Task: estimate the GGA-PBEsol result for Cd₅ZnSe₄Te₂ [Cm, no. 8].
Answer: me* 0.06 m0

Q: What does GGA-PBEsol give for Au₂Cu₃ [I4/mmm, no. 139]?
A: The mean density of states in a window of roughly ±0.2 eV centred on EF is 0.293 states/eV per atom.

Q: What does r²SCAN give for Ti2CuNi3Al2 [P-4m2]?
A: The volume per atom is 12.7 Å^3/atom.

Q: What does HSE give for Pt₆InGe [I-42m, no. 121]?
A: The mean density of states in a window of roughly ±0.2 eV centred on EF is 0.377 states/eV per atom.

Task: estimate the r²SCAN result for TlHF₂ [R-3m, no. 166] (-1% uniaxial strain along [0001]).
Answer: minimum optical phonon frequency ω_min at the Γ point (imaginary modes negative) 56.83 cm-1, mean high-frequency relative permittivity 2.374, orientationally averaged refractive index in the long-wavelength limit 1.541 and linear birefringence (e-ray index minus o-ray index) -0.020

Task: estimate the PET-OMat-S (machine-learned potential) result for ZnO [R3m, no. 160] (+1.5% uniaxial strain along [0001]).
Answer: volume per atom 12.5 Å^3/atom
As measured, unstrained ZnO (P63mc) has a volume of 11.80 Å³/atom (diffraction).

Q: What does HSEsol give for Ti₂FeIr₂NiAl₂ [P-4m2, no. 115]?
A: The mean density of states in a window of roughly ±0.2 eV centred on EF is 0.250 states/eV per atom.

Q: What does PET-OMat-S (machine-learned potential) give for Cs₂SeCl₄Br₂ [I4/mmm, no. 139]?
A: The volume per atom is 35.5 Å^3/atom.

Q: What does GGA-PBEsol give for AlWN₃ [Ama2, no. 40]?
A: The formation energy is -0.53 eV atom⁻¹.

Q: What does MACE-MPA-0 (machine-learned potential) give for NbSi [Pnma, no. 62]?
A: The energy relative to the Cmcm phase is 19.36 meV atom⁻¹.

Task: estimate the r2SCAN+D3(BJ) result for HfRuI₆ [P-31m, no. 162].
Answer: me* 1.08 m0

Task: estimate the GGA-PBEsol result for rock salt CdSe.
Answer: volume per atom 22.4 Å^3/atom
Experiment gives CdSe (P63mc) a volume of 28.05 Å³/atom (diffraction).

Q: What does PBEsol+DMFT give for NiAu5Sn6 [R-3]?
A: The largest screened d-shell local moment in the paramagnetic phase is 0.048 μ_B, the max. instantaneous d moment is 0.944 μ_B and the quasiparticle mass renormalisation is 1.046.

Task: estimate the HSEsol result for La2RuP [Amm2].
Answer: calculated band gap 0.00 eV

Q: What does HSE give for HfNbRuCu [Pmmm, no. 47]?
A: The mean density of states in a window of roughly ±0.2 eV centred on EF is 0.366 states/eV per atom and the average vF is 5.293 10⁵ m/s.

Task: estimate the HSE06+D3(BJ) result for MgTaVO₂F₈ [Cm, no. 8].
Answer: bulk modulus B 26 GPa

Task: estimate the PET-OMat-S (machine-learned potential) result for ordered CsNa₀.₅Li₀.₅S [P-4m2, no. 115].
Answer: elastic stiffness constant C44 9.65 GPa, isotropic Poisson ratio (VRH) 0.280, longitudinal acoustic velocity (polycrystalline average) 3.124 km s⁻¹, transverse wave speed cT in a polycrystalline solid 1.728 km s⁻¹ and Debye characteristic temperature from elastic data 186.2 K

Q: What does HSE give for SrCuSn [P6₃/mmc, no. 194]?
A: The mean density of states in a window of roughly ±0.2 eV centred on EF is 0.545 states/eV per atom, the elastic stiffness constant C11 is 61.61 GPa, the elastic stiffness constant C12 is 71.13 GPa, the elastic stiffness constant C13 is 23.82 GPa, the elastic stiffness constant C33 is 56.27 GPa and the elastic stiffness constant C44 is 24.36 GPa.

Q: What does r²SCAN give for Ti₃Mo₅ [Cmmm, no. 65]?
A: The mass per unit volume is 8.286 g/cc, the average nearest-neighbour interatomic distance is 2.694 Å, the cell parameter a is 6.314 Å, the b lattice parameter is 8.736 Å, the c-axis length is 4.530 Å and the average distance from the Ti site to its 8 nearest neighbors is 2.731 Å.

Task: estimate the LAK result for SrPt₃Cu₂ [P6/mmm, no. 191].
Answer: volume per atom 18.2 Å^3/atom

Task: estimate the HSE result for MgHfN₂ [R-3m, no. 166].
Answer: calculated band gap 1.85 eV

Task: estimate the HSE result for Mg₂C₃ [C2/m, no. 12] (+3% biaxial strain in the (100) plane, other dimensions held).
Answer: minimum optical phonon frequency ω_min at the Γ point (imaginary modes negative) 210.3 cm-1

Task: estimate the SevenNet-0 (machine-learned potential) result for Pb₂H₂O₂ClBr [P3m1, no. 156].
Answer: bulk modulus B 34 GPa

Task: estimate the HSE result for SrSc₂O₄ [Ama2, no. 40].
Answer: calculated band gap 4.92 eV